orthorhombic TaRhSi in Pnma by DFT-PBE → bulk modulus 237 GPa
TiH in Fm-3m by DFT (r2SCAN) → energy above competing phases 59 meV/atom, states at Fermi level 0.78 per eV per atom
CuAl2-type FeSn2 by DFT (r2SCAN) → largest atomic moment 2.50 μB, magnetisation 0.00 T, size of the spin polarisation at Fermi level 0.0 %, lead of parallel spins over the best other order -63.4 meV per magnetic atom [lab value: ordered moment 1.64 μB (C16 (CuAl2 type), for Fe, 5 K)]
monoclinic Li5ReO6 in C2/m by DFT-PBE → volume 8.9 Å³/atom [lab value: volume 8.70 Å³/atom (diffraction)]
monoclinic NaNi2AlO6 in C2/c by r²SCAN+rVV10 → density 3.90 g/cm³, energy above competing phases 38 meV/atom, cohesive energy 4.91 eV/atom
pyrite-type NiAs2 by DFT-PBE → volume 16.2 Å³/atom [lab value: volume 16.01 Å³/atom (diffraction)]
cubic Li2CoCl4 in Fd-3m by r²SCAN+U → calculated band gap 3.46 eV
LiBe2(BO3)F2 in C2 by hybrid DFT (HSE06) → calculated least direct gap 8.26 eV